AsRhF6 [R-3] by SevenNet-l3i5 (machine-learned potential) -> average volume per atom 15 Å^3/atom
In4AsSb3 [R3m, No. 160] by PBEsol -> average volume per atom 33 Å^3/atom
Pd8Zn3 [C2/m, No. 12] by PBEsol -> average volume per atom 14 Å^3/atom
Ag2BiPO6 [C2/m] by r2SCAN -> average volume per atom 14 Å^3/atom
ZnTiGa2 [P4/mmm, No. 123] by optB88-vdW -> average volume per atom 15 Å^3/atom
NaCu3S2 [R-3m] by PBEsol -> average volume per atom 16 Å^3/atom
Pb3Hg3S2Se4 [P-3m1, No. 164] by OFR2 -> average volume per atom 25 Å^3/atom
TiCo6Si5 [Cmmm, No. 65], at p = 3 GPa by PBEsol -> average volume per atom 11 Å^3/atom
HfCo6Ge6 [P6/mmm], -0.8% biaxial strain in the (10-10) plane by r2SCAN -> average volume per atom 13 Å^3/atom
Zr3Pt2Ni [P21/m, No. 11] by SevenNet-0 (machine-learned potential) -> average volume per atom 19 Å^3/atom
PbSi6CGe6 [R3m] by r2SCAN -> average volume per atom 21 Å^3/atom
Ta3Al [P4/mmm, No. 123] by N12 -> average volume per atom 17 Å^3/atom
cubic cadmium(II) selenide [F-43m, No. 216] by PBEsol -> average volume per atom 28 Å^3/atom [measured: CdSe (P63mc): volume = 28.05 Å³/atom (diffraction)]
FeMnPtPd2Ni3 [Pm, No. 6], at p = 4.5 GPa by PBEsol -> average volume per atom 12 Å^3/atom
InGaAl3Sb5 [Cm], +1.6% biaxial strain in the (001) plane by GAM -> average volume per atom 33 Å^3/atom
Mg2Zn3S5 [Imm2, No. 44] by r2SCAN -> average volume per atom 21 Å^3/atom